Calculated properties

Crystal  Space group  Theory  Length of lattice vector a [Å]  Lattice parameter b [Å]  c-axis length [Å]  observed
Cs4GeP4Se12  Pca2_1  LAK  14.742  7.735  25.121  a = 14.327, b = 7.62, c = 24.63 Å (293 K, diffraction, on the paper's own axes)